tetragonal Sc2RhZn (space group P4/mmm, No. 123); PBEsol; energy of formation: -0.68 eV/atom
stannite-type Cu2ZnSnS4, +2.25% uniaxial deformation along [100]; r2SCAN (remark: without LO-TO splitting); top optical phonon: 346 cm-1; vs experiment: unstrained Cu2ZnSnS4 (I-4): highest zone-centre phonon = 352 cm⁻¹ (single crystal, polarised Raman scattering)
tetragonal V2PtGa (space group P4/mmm, No. 123); WC; density of states within about 0.2 eV of the Fermi level: 1.028 states/eV per atom; mean Fermi velocity: 3.153 10⁵ m/s
rhombohedral In3ScO6 (space group R-3, No. 148); LDA; computed smallest direct gap: 2.257 eV
rhombohedral GaSb (space group R-3m, No. 166); PBEsol; volume: 28.8 Å³/atom
LiTlZrF6 (space group P312); LDA; computed smallest direct gap: 5.509 eV
Nb2Ni2GeSi (space group P4mm); MACE-MPA-0 (machine-learned potential); elastic constant C44: 94.32 GPa; Poisson's ratio (Hill average): 0.310; longitudinal speed of sound in a polycrystal: 6.214 km/s; transverse speed of sound in a polycrystal: 3.260 km/s; elastic Debye temperature: 448.5 K
Pb2TeCl2 (space group P-3m1); r2SCAN (remark: without LO-TO splitting); top optical phonon: 169 cm-1
orthorhombic HfGeO4 (space group Cmmm, No. 65); PBEsol; bulk modulus: 226 GPa; vs experiment: HfGeO4 (I41/a): bulk modulus = 242 GPa (high-pressure angle-dispersive powder X-ray diffraction)
V6Cu3Ag (space group Amm2); PBEsol; energy of formation: 0.07 eV/atom
rhombohedral V2CAl (space group R-3m, No. 166); LDA; density of states within about 0.2 eV of the Fermi level: 0.835 states/eV per atom; mean Fermi velocity: 2.443 10⁵ m/s
CsLi2AsBr6 (space group R-3); r2SCAN+D3(BJ); energy of formation: -1.46 eV/atom